First-principles data

GaTi5 (space group Cmmm, #65), +1% strain applied along the [001] axis by HISS -> computed band gap 0.0 eV
galena (PbS) (space group Fm-3m) by DFT-LDA (remark: without LO-TO splitting) -> maximum zone-center phonon frequency (no LO-TO splitting) 77 1/cm [observed: highest zone-centre phonon 65.04 cm⁻¹ (300 K, zone-centre TO phonon)]